According to PBE+D3(BJ), α-quartz GeO2 (P3121) has a theoretical minimum vertical band gap of 3.378 eV. In the lab, it shows a band gap of 6.6 eV (hexagonal, quartz type).
According to HSE06@PBE, the Li₂GeO₃(100) surface (Cmc2₁) (thickness t = 4.8 Å) has a theoretical minimum vertical band gap of 5.470 eV. In experiments on bulk Li2GeO3 (Cmc21), the optical gap is 6.0 eV.
At the r²SCAN level, InAlPAs (R3m) shows a theoretical minimum vertical band gap of 1.125 eV.
At the r2SCAN+D3(BJ) level, a sheet of GaS (P-6m2) (1 layer) shows a theoretical minimum vertical band gap of 3.290 eV. In the lab, bulk GaS (P63/mmc) shows a smallest direct gap of 2.8 eV (298 K, approximate one-photon absorption edge).
According to PBE0@PBE, the Al₂Si₂O₇(001) surface (C2/c) (thickness t = 4.4 Å) has a theoretical minimum vertical band gap of 6.274 eV.
At the PBE0@PBE level, the (11-20) surface of MgZnO2 (P3m1) (9.9 Å film) shows a theoretical minimum vertical band gap of 4.512 eV. Measurements on MgZnO2 (alloy, P63mc) find a band gap of 4.5 eV (film).
At the GGA-PBE level, a free-standing 2D crystal of MoSeTe (P3̄m1) (2L) shows a theoretical minimum vertical band gap of 1.247 eV.
At the HSE level, the TiGeO₄(010) surface (Cmmm) (thickness t = 16.3 Å) shows a theoretical minimum vertical band gap of 2.569 eV.
At the HSE06@PBE level, a sheet of WMoTe4 (Pmmn) (1 layer) shows a theoretical minimum vertical band gap of 1.497 eV.
At the GLLB-SC level, TiSiC₂ (P6₃mc) shows a theoretical minimum vertical band gap of 2.299 eV.
At the GGA-PBE level, the ordered Sc₀.₇₅Al₀.₂₅N(112̄0) surface (R3̄m) (thickness t = 4.7 Å) (remark: doubtful: the gap is so narrow that the bands may be crossed or inverted) shows a theoretical minimum vertical band gap of 0.120 eV.
At the DFT-LDA level, the (11-20) surface of MgZnSe2 (P3m1) (10.2 Å film) shows a theoretical minimum vertical band gap of 2.163 eV.